We ran LDA on rhombohedral Ta$_2$NbV$_3$ in R-3m (remark: doubtful: it includes the strain energy of another functional's geometry) and found that its energy of mixing from TaV2 and TaNb2 in the Fd-3m structure is 19.11 meV/atom.

We ran HSE06 on monoclinic Rb$_2$ZrF$_4$Cl$_2$ in C2/m and found that its lowest optical phonon at the zone centre (negative if imaginary) is 35.57 cm⁻¹.

When tetragonal ZnHfN$_2$ in I-42d is calculated with PBEsol on HSE06 bands + spin-orbit coupling, the electron mobility at 300 K (mean over directions) is 196.5 cm²/(V s), the electron mobility at 300 K (in the basal plane) is 197.7 cm²/(V s), the electron mobility at 300 K (along c) is 194.0 cm²/(V s), the hole mobility at 300 K (mean over directions) is 23.64 cm²/(V s), the hole mobility at 300 K (in the basal plane) is 22.70 cm²/(V s) and the hole mobility at 300 K (along c) is 25.52 cm²/(V s).

When rhombohedral ordered Ge$_{0.1}$Sn$_{0.9}$ in R3m (+3% (0001) biaxial strain, out-of-plane dimension fixed) is calculated with r2SCAN, the mean distance to the nearest neighbour is 2.833 Å, the shortest distance from Ge to its first shell of neighbours is 2.690 Å and the longest distance from Ge to its first shell of neighbours is 2.834 Å.

When SrAg3Al2 in P6/mmm is calculated with SCAN+rVV10, the volume is 20.1 Å³ per atom.

We ran HISS+SOC on Ta3Nb4 in I4/mmm (-2.4% biaxial strain in the (001) plane) and found that its density of states within about 0.2 eV of the Fermi level is 1.113 states/eV per atom, its energy relative to the unstrained cell is 15.45 meV/atom and its mean in-plane stress, positive in tension is -6.008 GPa.

We ran PET-MAD-S 1.6 (machine-learned potential) on SrCu2Sn2 in C2/m (-1% uniaxial strain along [001]) and found that its lowest optical phonon at the zone centre (negative if imaginary) is 73.84 cm⁻¹.

We ran r2SCAN on MoFe3Si2 in P4/mmm (+1.6% uniaxial strain along [001]) (remark: without LO-TO splitting) and found that its highest zone-center phonon frequency is 454 cm⁻¹.

We ran rigid-ion Morse (force field) on rhombohedral ordered MgSn$_{0.5}$Ge$_{0.5}$O$_3$ in R3 and found that its elastic Debye temperature is 586.5 K.

We ran PBEsol on BaPdCdGa in R3m and found that its lowest optical phonon at the zone centre (negative if imaginary) is 64.78 cm⁻¹.

When unstrained AuIn2 (Fm-3m) is measured, the band gap is 0 eV (a metal, no gap). When AuIn2 in Fm-3m (+0.8% uniaxial strain along [111]) is calculated with HSE06, the calculated band gap is 0.00 eV.

We ran WC on orthorhombic Cu$_2$IrAg in Pmmm and found that its density of states within about 0.2 eV of the Fermi level is 0.887 states/eV per atom and its mean Fermi velocity is 3.599 10⁵ m/s.

When MgHfSiO5 in Cc is calculated with PBEsol, the shear modulus (Hill average) is 63.10 GPa, the Young's modulus (Hill average) is 159.5 GPa, the Poisson's ratio (Hill average) is 0.264, the longitudinal speed of sound in a polycrystal is 6.097 km/s and the transverse speed of sound in a polycrystal is 3.452 km/s.

We ran r2SCAN on cubic CuBC$_4$N$_4$ in P-43m (-1.5% [001] uniaxial strain) and found that its calculated band gap is 3.43 eV.

When anticotunnite Li$_2$O (+2.4% (001) biaxial strain, out-of-plane dimension fixed) is calculated with HSE06, the calculated smallest direct gap is 7.105 eV.

In experiments on unstrained NbRh (P4/mmm), the volume is 15.38 Å³/atom (diffraction). We ran LDA on tetragonal NbRh in P4/mmm ((100) plane strained biaxially by +1.6%) and found that its volume is 15.3 Å³ per atom.

Measurements on unstrained HgTe (F-43m) find a volume of 33.50 Å³/atom (diffraction). When tetragonal HgTe in P4$_2$/mnm ((001) plane strained biaxially by +0.5%) is calculated with PBEsol, the volume is 36.7 Å³ per atom.

We ran LDA on tetragonal Mg$_2$La$_4$TlGaN$_2$ in I4/mmm (remark: doubtful: it includes the strain energy of another functional's geometry) and found that its energy of mixing from MgLa2TlN and MgLa2GaN in the P4/mmm structure is 3.942 meV/atom.

We ran mBEEF on tetragonal Sr$_2$IrH$_5$ in I4mm (+3.6% [001] uniaxial strain) and found that its energy relative to the unstrained cell is 4.547 meV/atom and its uniaxial stress, positive in tension is 3.057 GPa.

As measured, CaGeO3 (perovskite, Pnma) has a static permittivity of 25 (approximate, decompressed high-pressure phase, infrared reflectivity). When CaGeO$_3$ perovskite in Pnma ((100) plane strained biaxially by -2.25%) is calculated with r2SCAN, the static dielectric constant is 15.6.

We ran HSE06 on orthorhombic Hf$_4$PtZn in Cmmm and found that its lowest optical phonon at the zone centre (negative if imaginary) is 36.66 cm⁻¹.

We ran GW (G0W0@HSE06) on monoclinic ordered In$_{0.6}$Ga$_{0.4}$P$_{0.4}$Sb$_{0.6}$ in C2 and found that its calculated smallest direct gap is 0.964 eV.

We ran r2SCAN+rVV10 on NiIn2 in P4/mmm (remark: doubtful: it includes the strain energy of another functional's geometry) and found that its formation energy is -0.14 eV per atom.

We ran HSE06 on hexagonal MnPd$_5$ in P-62m ([1-100]–[11-20] shear strain: +2.25%) (remark: not the ground state) and found that its density of states within about 0.2 eV of the Fermi level is 0.521 states/eV per atom, its spin polarisation near the Fermi level is -59.28 %, its largest spin moment on one atom is 4.496 μB, its energy relative to the unstrained cell is 1.186 meV/atom and its shear stress is 1.110 GPa.

When Al3GaSb2Bi2 in Fmm2 (-1% uniaxial strain along [010]) is calculated with CAM-B3LYP+SOC (remark: without LO-TO splitting), the highest zone-center phonon frequency is 333 cm⁻¹.

When CoTeI in Pmmn (+2.4% uniaxial strain along [100], other dimensions held) is calculated with r2SCAN+rVV10, the lowest optical phonon at the zone centre (negative if imaginary) is 51.26 cm⁻¹.

When PbSn5Te6 in C2/m is calculated with HSE06, the calculated smallest direct gap is 0.384 eV.

We ran PET-OMat-S (machine-learned potential) on rhombohedral ordered Cd$_{0.8}$Hg$_{0.2}$S$_{0.6}$Te$_{0.4}$ in R3m and found that its shear modulus (Hill average) is 14.47 GPa, its Young's modulus (Hill average) is 38.95 GPa, its elastic constant C11 is 64.66 GPa, its elastic constant C12 is 30.69 GPa, its elastic constant C13 is 28.48 GPa and its elastic constant C33 is 73.96 GPa.

When monoclinic ordered Sc$_3$Pt$_2$Al$_{0.5}$Ga$_{0.5}$ in C2/m is calculated with PBEsol, the longitudinal speed of sound in a polycrystal is 4.425 km/s, the transverse speed of sound in a polycrystal is 2.101 km/s and the elastic Debye temperature is 266.8 K.

When rhombohedral CaZrF$_6$ in R-3 (fixed CaTiF$_6$ cell) is calculated with r2SCAN, the lowest optical phonon at the zone centre (negative if imaginary) is 66.43 cm⁻¹, the mean electronic relative permittivity is 1.995, the long-wavelength refractive index (mean over directions) is 1.412 and the birefringence (extraordinary less ordinary index) is -0.005.

When unstrained TiN (Fm-3m) is measured, the plasma energy is 7 eV. When rock-salt TiN in Fm-3m (-2.4% biaxial strain in the (111) plane) is calculated with r2SCAN, the density of states within about 0.2 eV of the Fermi level is 0.390 states/eV per atom, the mean Fermi velocity is 7.454 10⁵ m/s, the Drude plasma energy (mean over directions) is 8.062 eV, the Drude plasma energy (in the basal plane) is 8.167 eV, the Drude plasma energy (along c) is 7.847 eV and the resistivity times mean free path, ρλ (mean over directions) is 5.913 10⁻¹⁶ Ω m².

We ran PET-OMAD-S (machine-learned potential) on trigonal ordered In$_{0.5}$Ga$_{0.5}$P in P3m1 (-1.5% [1-100] uniaxial strain) and found that its energy relative to the unstrained cell is 1.474 meV/atom and its uniaxial stress, positive in tension is -1.378 GPa.